Simulation summary

Ga3CuTb3 (C2/m)
functional: r2SCAN
ΔE_f: -0.66 eV per atom

Ag2HgGeS4 (Pna21), (310) surface
functional: r2SCAN
remark: perhaps lowered by a distortion
surface energy γ: 0.25 J/m2

Mn2Pd4InSb (R-3m)
functional: r2SCAN
density ρ: 9.78 g/cm^3
energy relative to the most stable decomposition products: 22 meV per atom
E_coh: 3.99 eV per atom
DOS(E_F): 0.37 per eV per atom

MoCaO3 (Pnma)
functional: r²SCAN+U
density ρ: 5.10 g/cm^3
energy relative to the most stable decomposition products: 6 meV per atom
lab value: density 5.171 g/cm³ (perovskite type, X-ray cell volume)

SnCdAg2SeS3 (Pc), temperature: 300
functional: Boltzmann equation in r²SCAN+rVV10
Tr(κ_L)/3 at 300 K from DFT (r2SCAN) and the Boltzmann transport equation: 0.46 W/m·K
minimum principal component of κ_ph(300 K) from the BTE at the r²SCAN level: 0.44 W/m·K
max-to-min anisotropy ratio of the phonon thermal conductivity at 300 K from r²SCAN BTE calculations: 1.12
mean relative phonon linewidth at 300 K (dispersion-corrected r2SCAN): 5.6 %
wave-like tunneling fraction of the lattice thermal conductivity at 300 K from r2SCAN with van der Waals corrections: 27.72 %

ZrCa6O8 (Fm-3m)
functional: r2SCAN
largest principal value of the r2SCAN BTE lattice thermal conductivity tensor at 300 K: 7.47 W/m·K

TlCu2La2 (Cmmm)
functional: PBEsol
ΔE_f: -0.28 eV per atom

Au2CaO4 (I4_1/a)
functional: r2SCAN
largest principal value of the r2SCAN BTE lattice thermal conductivity tensor at 300 K: 11.99 W/m·K

SnZnGeAsP (P1)
functional: r2SCAN
λ (r2SCAN, 0.1 holes/atom): 0.30
r2SCAN logarithmically averaged phonon energy ħω_log at a doping of 0.1 holes per atom: 13.2 meV
r2SCAN superconducting transition temperature from anisotropic theory with 0.1 holes per atom: 0.0 K
SC transition temperature (r2SCAN, hole-doped, 0.1 h⁺/atom): 0.0 K

CdSb2 (I4_122)
functional: HSE06
calculated band gap: 0.41 eV

Mg3Ru2 (P4132)
functional: r2SCAN
√⟨v_F²⟩: 2.74 10⁵ m/s
a-axis plasma frequency: 2.13 eV
b-axis plasma energy ħω_p: 2.13 eV
c-axis plasma frequency: 2.13 eV

orthorhombic calcium titanate
functional: r²SCAN+rVV10
density ρ: 4.08 g/cm^3
energy relative to the most stable decomposition products: -41 meV per atom
E_coh: 6.65 eV per atom
lab value: density 4.044 g/cm³ (perovskite, at STP)

HfTi4Se10 (P-3m1)
functional: r²SCAN+D4
remark: only rough, in a semimetal
ratio of the two largest principal plasma energies (smaller/larger): 1

VTiB4 (P6/mmm)
functional: r²SCAN, harmonic
lowest Γ-point optical phonon frequency (r2SCAN, negative if imaginary): 280 cm⁻¹
r2SCAN maximum zone-center phonon frequency without the nonanalytic correction: 918 cm⁻¹
lowest cell-doubling phonon frequency (r2SCAN, negative if imaginary): 179 cm⁻¹
most negative vibrational frequency with the r2SCAN meta-GGA (0 if all frequencies are real): 0 cm⁻¹
ω_max (r2SCAN): 938 cm⁻¹
mean phonon wavenumber at the r²SCAN level: 548 cm⁻¹

Ba3BiO (Pm-3m), (100) surface
functional: r²SCAN+rVV10
surface energy γ: 0.47 J/m2

fcc yttrium
functional: r2SCAN
√⟨v_F²⟩: 3.63 10⁵ m/s
a-axis plasma frequency: 4.14 eV
b-axis plasma energy ħω_p: 4.14 eV
c-axis plasma frequency: 4.14 eV

Sb2S3 (Pnma)
functional: HSE06+D3
calculated smallest direct gap: 1.68 eV
calculated energy gap including spin-orbit interaction: 1.59 eV
density ρ: 4.91 g/cm^3
energy relative to the most stable decomposition products: -82 meV per atom
lab value: smallest direct gap 1.72 eV (single crystal, optical absorption), band gap 1.7 eV (antimonite), density 4.56 g/cm³ (stibnite)

La2BaO4 (Fd-3m)
functional: r2SCAN
density ρ: 5.51 g/cm^3
energy relative to the most stable decomposition products: 22 meV per atom
E_coh: 6.45 eV per atom

Cu2Y3 (P4/mbm)
functional: r²SCAN+rVV10
remark: the magnetic order is undecided
magnetization M: 0.12 Bohr magnetons per atom

hexagonal lithium peroxide
functional: HSE06
calculated band gap: 4.44 eV
lab value: optical gap 3.0 eV (powder, 295 K, UV/Vis diffuse reflectance)

Hg4Te3S (I-42m)
functional: r2SCAN
elastic shear modulus: 13 GPa
elastic modulus: 35 GPa

Zn4B6O12Se (I-43m)
functional: r2SCAN
volume per atom: 9.8 Å³/atom
lab value: volume 9.85 Å³/atom (160 K, diffraction)

yavapaiite-type BaGeP2O8 (C2/m), temperature: 300
functional: r²SCAN+U
κ_ph ∥ c (300 K, BTE, r2SCAN with Hubbard U): 2.38 W/m·K

Hg3Ca5 (I4/mcm)
functional: r2SCAN
elastic shear modulus: 9 GPa
elastic modulus: 25 GPa